DFT results

ordered Sc0.875Al0.125N [P2/m, #10], arsenic incorporated on the nitrogen sublattice (site 3 of 4), 1 in 16
functional: GW (G0W0 from r²SCAN)
computed widest band gap in the vicinity of the Fermi level: 0.510 eV
computed electronic gap between occupied and empty levels: 0.510 eV

Ga5N2P2As [Imm2, #44], carbon incorporated on the nitrogen sublattice (site 2 of 2), 1 in 10
functional: hybrid DFT (HSE06)
computed widest band gap in the vicinity of the Fermi level: 1.143 eV
computed electronic gap between occupied and empty levels: 0.000 eV

CaCdPH [P63mc], neutral H vacancy, 32-atom cell
functional: hybrid DFT (HSE06)
computed widest band gap in the vicinity of the Fermi level: 0.415 eV
computed electronic gap between occupied and empty levels: 0.347 eV
total magnetic moment per cell: 1 μ_B
maximum local spin moment: 0.114 μ_B

BaCu2GeSe4 [P3121, #152]
functional: DFT (r2SCAN)
computed widest band gap in the vicinity of the Fermi level: 0.817 eV
computed electronic gap between occupied and empty levels: 0.817 eV
expt.: band gap = 1.88 eV (powder)